Simulation summary

When a sheet of PbSnS2 is calculated with RPBE, the hole effective mass (harmonic mean over directions) is 0.342 m0.

We ran SCAN on B2 AlRh [Pm-3m, cubic] (cell parameters taken from FeRh) and found that its calculated bandgap energy is 0.00 eV.

We ran GGA-PBE on monoclinic CdSnZn2O4 [C2/m, monoclinic] and found that its formation energy per atom is -1.05 eV atom⁻¹.

When a 2D form of PbBi2Te4 is calculated with GGA-PBE, the hole effective mass (harmonic mean over directions) is 0.333 m0 and the average in-plane Young's modulus of the sheet is 65.59 N/m.

When monoclinic Mo4Se3Te5 [Pm, monoclinic] is calculated with GGA-PBE, the calculated bandgap energy is 0.00 eV.

When a 2D form of GaS is calculated with r²SCAN, the lowest ω_opt(Γ) (< 0 if imaginary) is 75.38 cm^-1.

When tetragonal Ga3AsSb2 [I-4m2, tetragonal] (+1.2% [001] uniaxial strain) is calculated with r²SCAN, the average volume per atom is 26.9 A^3/atom.

We ran r²SCAN on orthorhombic NbWMo2Ge8 [Pmmm, orthorhombic] (+1% [100] uniaxial strain) and found that its electronic density of states near the Fermi level (within about 0.4 eV) is 0.258 states/eV per atom.

We ran LDA (VWN) on Pt3Ni4 [Cm] (spins ferromagnetic) and found that its electronic density of states near the Fermi level (within about 0.4 eV) is 1.573 states/eV per atom, its DOS spin polarization near EF is -43.08 % and its largest on-site spin moment is 0.766 μB.

We ran GGA-PBE on Ta5Ge3 [I4/mcm] and found that its electronic density of states near the Fermi level (within about 0.4 eV) is 0.389 states/eV per atom.

We ran AM05 on SnSi5Ge6 [C2] (+1% uniaxial strain along [010]) and found that its average volume per atom is 22.7 A^3/atom.

We ran r2SCAN+rVV10 on rhombohedral GeBiSbTe4 [R-3m, rhombohedral] (+2% strain along the [1-100] axis, no transverse cell relaxation) and found that its me* is 0.17 m0.

When trigonal InGa2B3N6 [P3m1, trigonal] (at 3 GPa) is calculated with GGA-PBE, the me* is 0.47 m0.

We ran r²SCAN on trigonal NaCr6Ag2O12 [P-3, trigonal] and found that its magnetic moment is 0.71 μB per atom.

We ran r²SCAN on rhombohedral YTlSSe [R3m, rhombohedral] (remark: doubtful: it includes the strain energy of another functional's geometry) and found that its formation energy per atom is -1.68 eV atom⁻¹.

Measurements on unstrained CaAlSi (hexagonal 1H, flat AlSi planes, P-6m2) find a = 4.196, c = 4.414 Å (single crystal, synchrotron x-ray and neutron diffraction). We ran GGA-PBE on 1H-CaAlSi (under biaxial strain of +1.5% in the (0001) plane) and found that its lattice parameter a is 4.268 Å, its cell parameter along the c axis is 4.342 Å, its crystallographic density Dx is 2.306 g cm⁻³, its average nearest-neighbor distance is 2.738 Å, its distance from calcium to the closest atom in its first coordination shell is 3.284 Å and its longest Ca–neighbour distance in the first coordination sphere is 3.284 Å.